First-principles data

- Cd$_{4}$Zn$_{3}$S$_{6}$Se [R3m, rhombohedral], P = 4 GPa: vdW-DF2 calculated smallest direct gap 0.378 eV
- CaTiO$_{3}$ (calcium titanium oxide) [R$\bar{3}$, rhombohedral]: LDA+U volume 12 Å³ per atom [measured: CaTiO3 (Pnma): volume = 11.17 Å³/atom (298 K, diffraction)]
- Al$_{3}$PAs$_{2}$ [I$\bar{4}$m2, tetragonal], -0.8% biaxial strain parallel to (110): HSE06 volume 22 Å³ per atom
- KBeAs (potassium beryllium arsenide) [P$\bar{6}$m2, hexagonal], in the KBeP lattice: PBEsol calculated band gap 0.7 eV
- Ti$_{6}$N$_{2}$O [P$\bar{3}$1m, trigonal]: r2SCAN density of states within about 0.2 eV of the Fermi level 0.751 states/eV per atom
- SrMgSe$_{2}$ (strontium magnesium selenide) [R$\bar{3}$m, rhombohedral], +1.5% biaxial strain parallel to (0001): r2SCAN calculated band gap 2.8 eV
- intermetallic ZrTaRh$_{2}$ [P4/mmm, tetragonal]: rev-vdW-DF2 volume 17 Å³ per atom
- SnPtS$_{2}$Se$_{2}$ [P$\bar{3}$m1, trigonal], +2% biaxial strain in (0001), no Poisson relaxation: r2SCAN+rVV10 calculated smallest direct gap 1.244 eV
- intermetallic Sc$_{2}$Ni$_{2}$Zn [Immm, orthorhombic]: MACE-MPA-0 (machine-learned potential) lowest optical phonon at the zone centre (negative if imaginary) 95.29 cm⁻¹
- Pb2Sn4TeSe5 [C2]: MS-PBEl (remark: doubtful: the cells may differ in a second way, such as a distortion that only some of them made, so their differences needn't come from the stated change) calculated band gap 0.0 eV
- Sc$_{2}$As (scandium arsenide) [P4/nmm, tetragonal]: BEEF-vdW volume 20 Å³ per atom
- SbPO4 [Cmcm]: PBEsol mean electron mass 0.68 electron masses
- intermetallic SrAlPd$_{2}$Ga [I$\bar{4}$m2, tetragonal]: HSE06 energy of formation -0.8 eV per atom
- ordered Hg$_{0.75}$Zn$_{0.25}$Se$_{0.75}$Te$_{0.25}$ [Pm, monoclinic]: Stillinger-Weber (force field) lowest optical phonon at the zone centre (negative if imaginary) 48.33 cm⁻¹
- MgZrTiO5 [Cmc21]: r2SCAN longest distance from Ti to its first shell of neighbours 2.182 Å
- intermetallic Sc$_{6}$Ni$_{2}$PdZn$_{3}$ [Cmmm, orthorhombic]: PET-OMat-S (machine-learned potential) shear modulus (Hill average) 40.83 GPa, Young's modulus (Hill average) 105.5 GPa, highest zone-centre vibration of the computed cell 252.0 cm⁻¹, energy of mixing from Sc2NiZn and Sc2PdZn in the P4/mmm structure 5.435 meV/atom, Poisson's ratio (Hill average) 0.292, longitudinal speed of sound in a polycrystal 5.076 km/s
- Mg4GeSe4S [Cm]: r2SCAN mean electron mass 0.15 electron masses
- In3Al2P4Sb [R3m], on the lattice of In3Ga2P4Sb: HSE06 (remark: doubtful) calculated smallest direct gap 0.240 eV
- ordered Mg$_{0.4}$Cd$_{0.6}$Te [I$\bar{4}$m2, tetragonal]: PBEsol volume 34 Å³ per atom
- TlGa3Al2Sb6 [P3m1]: vdW-DF-cx (remark: doubtful: it includes the strain energy of another functional's geometry) energy of formation 0.0 eV per atom
- RbNaMg2P2 [P4mm]: r2SCAN mean lattice thermal conductivity at 300 K 1.804 W/(m K), lattice thermal conductivity across the c axis at 300 K 2.353 W/(m K), lattice thermal conductivity along the c axis at 300 K 0.705 W/(m K), mean lattice thermal conductivity at 300 K with a single isotope of each element 1.820 W/(m K)
- SiTe$_{2}$ [I$\bar{4}$2d, tetragonal], -0.8% uniaxial deformation along [001]: HSE06 calculated band gap 1.7 eV
- intermetallic Sc$_{2}$HfCu [P4/mmm, tetragonal]: HSE12s+SOC calculated band gap 0.0 eV
- Cu$_{2}$CoCrO$_{4}$ (copper cobalt chromium oxide) [C2/m, monoclinic], -1.2% biaxial strain parallel to (001): PET-OMat-S (machine-learned potential) highest zone-centre vibration of the computed cell 714.2 cm⁻¹, energy relative to the unstrained cell 2.174 meV/atom, mean in-plane stress, positive in tension -2.696 GPa
- intermetallic LaNb$_{2}$Al$_{4}$ [I4/mmm, tetragonal]: PBEsol bulk modulus 108 GPa
- TaTiNb4Si4 [P4/m], -0.5% biaxial strain in the (001) plane: rVV10 density of states within about 0.2 eV of the Fermi level 0.547 states/eV per atom
- orthorhombic KNbO$_{3}$, -0.8% biaxial strain parallel to (010): r2SCAN+D3(BJ)-ATM energy relative to the unstrained cell 1.855 meV/atom, mean in-plane stress, positive in tension -2.899 GPa
- AuPd [Pmmn]: AM05 density of states within about 0.2 eV of the Fermi level 0.947 states/eV per atom
- Zn4Hg2TeSSe4 [C2, no. 5], sheared by +2.4% between the [100] and [010] axes: r2SCAN lowest optical phonon at the zone centre (negative if imaginary) 20.81 cm⁻¹
- NiSn [Pmmn]: PET-MAD-S 1.6 (machine-learned potential) lowest optical phonon at the zone centre (negative if imaginary) 81.55 cm⁻¹
- intermetallic Ti$_{2}$RhNi [P4/mmm, tetragonal]: PBEsol volume 14 Å³ per atom
- SnAs$_{3}$ (tin arsenide) [Pmm2, orthorhombic]: PBEsol (remark: doubtful) mean Fermi velocity 5.851 10⁵ m/s